* SmIrPt (space group Imma): DFT-PBEsol D_calc 16.33 g cm⁻³, average distance from each atom to its closest neighbor 2.831 angstrom, a 5.355 angstrom, b 5.358 angstrom, cell length c 7.623 angstrom, mean bond length between the Sm site and its 16 nearest neighbours 3.182 angstrom
* cubic PtGeSi (space group F-43m, no. 216): DFT-r2SCAN D_calc 9.700 g cm⁻³, average distance from each atom to its closest neighbor 2.543 angstrom, a 5.873 angstrom, mean bond length between the Ge site and its 4 nearest neighbours 2.543 angstrom
* NaRbBi2O4 (space group C2): DFT-r2SCAN D_calc 6.060 g cm⁻³, average distance from each atom to its closest neighbor 2.201 angstrom, a 7.676 angstrom, b 9.044 angstrom, cell length c 5.858 angstrom, β angle of the conventional unit cell 127.3 deg
* GeS2 (space group Pna21): DFT-r2SCAN D_calc 3.158 g cm⁻³, average distance from each atom to its closest neighbor 2.220 angstrom, a 6.062 angstrom, b 7.955 angstrom, cell length c 5.965 angstrom, mean Ge–neighbor distance (4 nearest neighbors) 2.229 angstrom [lab value: GeS2 (phase not stated): density 2.94 g/cm³ (287 K)]
* tetragonal LaZrZnCd (space group I4/mmm, no. 139): DFT-r2SCAN D_calc 7.120 g cm⁻³, average distance from each atom to its closest neighbor 3.041 angstrom, a 5.018 angstrom, cell length c 15.11 angstrom, mean bond length between the La site and its 14 nearest neighbours 3.467 angstrom
* monoclinic Si2S3O (space group C2, no. 5): DFT-r2SCAN D_calc 2.265 g cm⁻³, average distance from each atom to its closest neighbor 1.880 angstrom, a 9.656 angstrom, b 5.659 angstrom, cell length c 5.221 angstrom, β angle of the conventional unit cell 120.1 deg
* Sn5S2Se2Te (space group R3m): DFT-r2SCAN D_calc 5.655 g cm⁻³, average distance from each atom to its closest neighbor 2.870 angstrom, a 4.231 angstrom, cell length c 53.60 angstrom, average distance from the Sn site to the atoms in its nearest-neighbour shell 3.010 angstrom
* rhombohedral YTl2InCl6 (space group R3, no. 146): DFT-PBEsol D_calc 4.192 g cm⁻³, average distance from each atom to its closest neighbor 2.775 angstrom, a 7.665 angstrom, mean bond length between the Y site and its 6 nearest neighbours 2.629 angstrom
* monoclinic Au2HfCl2Br4 (space group C2/m, no. 12): DFT-r2SCAN D_calc 5.221 g cm⁻³, b 8.268 angstrom, β angle of the conventional unit cell 111.8 deg, mean bond length between the Au site and its 11 nearest neighbours 3.735 angstrom
* orthorhombic NbTiVSi6 (space group Fmm2, no. 42): DFT-PBEsol D_calc 4.857 g cm⁻³, average distance from each atom to its closest neighbor 2.589 angstrom, a 4.516 angstrom, b 8.051 angstrom, cell length c 13.55 angstrom, mean bond length between the Nb site and its 14 nearest neighbours 2.806 angstrom
* rhombohedral CuGaS2 (space group R-3m, no. 166): DFT-HSE06 D_calc 4.215 g cm⁻³, average distance from each atom to its closest neighbor 2.224 angstrom, a 3.611 angstrom, cell length c 20.66 angstrom, mean bond length between the S site and its 4 nearest neighbours 2.378 angstrom [lab value: CuGaS2 (chalcopyrite, I-42d): density 4.35 g/cm³]
* B2 MnZn (space group Pm-3m): DFT-r2SCAN D_calc 6.938 g cm⁻³, average distance from each atom to its closest neighbor 2.655 angstrom, a 3.065 angstrom, mean bond length between the Zn site and its 8 nearest neighbours 2.655 angstrom [lab value: a = 3.07 Å (diffraction)]
* cubic Mn2IrIn (space group F-43m, no. 216): DFT-r2SCAN (remark: not the ground state) D_calc 10.88 g cm⁻³, average distance from each atom to its closest neighbor 2.744 angstrom, a 6.338 angstrom, mean bond length between the Ir site and its 8 nearest neighbours 2.744 angstrom
* trigonal CsMgBiBr6 (space group P312, no. 149): DFT-r2SCAN D_calc 3.831 g cm⁻³, average distance from each atom to its closest neighbor 2.819 angstrom, a 7.188 angstrom, cell length c 8.191 angstrom, mean bond length between the Mg site and its 6 nearest neighbours 2.694 angstrom
* orthorhombic Rb2AuBr (space group Cmcm, no. 63): DFT-HSE06 D_calc 4.562 g cm⁻³, average distance from each atom to its closest neighbor 3.328 angstrom, a 4.888 angstrom, b 26.90 angstrom, cell length c 4.958 angstrom, mean bond length between the Br site and its 6 nearest neighbours 3.469 angstrom
* Ir2CuAl (space group P4mm): DFT-r2SCAN D_calc 14.91 g cm⁻³, average distance from each atom to its closest neighbor 2.514 angstrom, a 2.895 angstrom, cell length c 6.314 angstrom, mean bond length between the Ir site and its 13 nearest neighbours 2.754 angstrom
* monoclinic GaY2BP4 (space group Pm, no. 6): DFT-r2SCAN D_calc 4.080 g cm⁻³, average distance from each atom to its closest neighbor 2.255 angstrom, a 4.275 angstrom, b 3.907 angstrom, cell length c 9.314 angstrom, β angle of the conventional unit cell 90.40 deg
* MnAl (space group Pm-3m), +0.8% biaxial strain in the (110) plane: DFT-r2SCAN D_calc 4.796 g cm⁻³, average distance from each atom to its closest neighbor 2.631 angstrom, shortest Al–neighbor distance in the first coordination shell 2.631 angstrom, longest Al–X distance (X = first-shell neighbor) 2.651 angstrom, out-of-plane strain ε⊥ for the (110) orientation -0.314 % [lab value: unstrained MnAl (τ (L1_0), P4/mmm): density 5.2 g/cm³]
* tetragonal LuNbSi (space group P4/nmm, no. 129): DFT-PBEsol D_calc 8.552 g cm⁻³, average distance from each atom to its closest neighbor 2.767 angstrom, a 3.916 angstrom, cell length c 7.494 angstrom, mean bond length between the Lu site and its 13 nearest neighbours 3.213 angstrom
* trigonal HfMoS3Te (space group P3m1, no. 156): r2SCAN+rVV10 D_calc 6.234 g cm⁻³, average distance from each atom to its closest neighbor 2.529 angstrom, a 3.513 angstrom, cell length c 12.41 angstrom, mean bond length between the Mo site and its 3 nearest neighbours 2.424 angstrom
* cubic La3SnO (space group Pm-3m, no. 221), biaxially strained by -0.8% in the (001) plane: DFT-r2SCAN D_calc 7.140 g cm⁻³, average distance from each atom to its closest neighbor 2.725 angstrom, shortest La–neighbor distance in the first coordination shell 2.510 angstrom, longest La–X distance (X = first-shell neighbor) 2.544 angstrom, out-of-plane strain ε⊥ for the (001) orientation 0.548 %
* tetragonal Ta2Al (space group I4/mmm, no. 139): DFT-r2SCAN D_calc 12.44 g cm⁻³, average distance from each atom to its closest neighbor 2.827 angstrom, a 3.421 angstrom, cell length c 8.870 angstrom, mean bond length between the Ta site and its 14 nearest neighbours 3.018 angstrom [lab value: Ta2Al (P42/mnm): density 12.774 g/cm³ (X-ray)]
* LiBa4AuC2O10 (space group I-42m): DFT-r2SCAN D_calc 5.950 g cm⁻³, average distance from each atom to its closest neighbor 1.856 angstrom, a 5.838 angstrom, cell length c 15.35 angstrom, mean bond length between the Au site and its 4 nearest neighbours 2.002 angstrom
* trigonal TaVSiC3 (space group P3m1, no. 156): DFT-r2SCAN D_calc 6.879 g cm⁻³, average distance from each atom to its closest neighbor 1.947 angstrom, a 3.196 angstrom, cell length c 8.080 angstrom, mean bond length between the V site and its 4 nearest neighbours 1.954 angstrom
* Y3NiGa3Si2 (space group P-62m): DFT-r2SCAN D_calc 5.833 g cm⁻³, average distance from each atom to its closest neighbor 2.681 angstrom, a 6.851 angstrom, cell length c 4.137 angstrom, mean bond length between the Ni site and its 9 nearest neighbours 2.664 angstrom
* HgO (space group P63mc): DFT-PBEsol D_calc 10.45 g cm⁻³, average distance from each atom to its closest neighbor 2.221 angstrom, a 3.801 angstrom, cell length c 5.499 angstrom, mean bond length between the Hg site and its 4 nearest neighbours 2.268 angstrom [lab value: HgO (montroydite, Pnma): density 11.21 g/cm³ (298 K, X-ray density)]
* cubic In4As3Bi (space group P-43m, no. 215): DFT-r2SCAN D_calc 6.011 g cm⁻³, average distance from each atom to its closest neighbor 2.698 angstrom, a 6.272 angstrom, mean bond length between the In site and its 4 nearest neighbours 2.718 angstrom
* cubic Ba2ZrTiO6 (space group Fm-3m, no. 225): DFT-r2SCAN D_calc 6.162 g cm⁻³, average distance from each atom to its closest neighbor 2.181 angstrom, a 8.191 angstrom, mean bond length between the Ba site and its 5 nearest neighbours 2.896 angstrom
* tetragonal FeIrNi (space group I4mm, no. 107): DFT-PBEsol D_calc 14.22 g cm⁻³, average distance from each atom to its closest neighbor 2.504 angstrom, a 2.610 angstrom, cell length c 10.51 angstrom, mean bond length between the Ir site and its 12 nearest neighbours 2.589 angstrom
* monoclinic AcLu3O4Se2 (space group Cm, no. 8): DFT-r2SCAN D_calc 9.012 g cm⁻³, average distance from each atom to its closest neighbor 2.366 angstrom, a 15.31 angstrom, b 3.866 angstrom, cell length c 6.734 angstrom, β angle of the conventional unit cell 115.8 deg
* Cs2Nb2TeSSe4 (space group P1): DFT-PBEsol D_calc 4.734 g cm⁻³, average distance from each atom to its closest neighbor 2.668 angstrom, a 6.252 angstrom, b 7.457 angstrom, cell length c 8.089 angstrom, mean bond length between the Nb site and its 5 nearest neighbours 2.537 angstrom
* orthorhombic In4NP2As (space group Pmm2, no. 25): DFT-r2SCAN D_calc 5.406 g cm⁻³, average distance from each atom to its closest neighbor 2.445 angstrom, a 4.061 angstrom, b 4.067 angstrom, cell length c 11.35 angstrom, average distance from the In site to the atoms in its nearest-neighbour shell 2.459 angstrom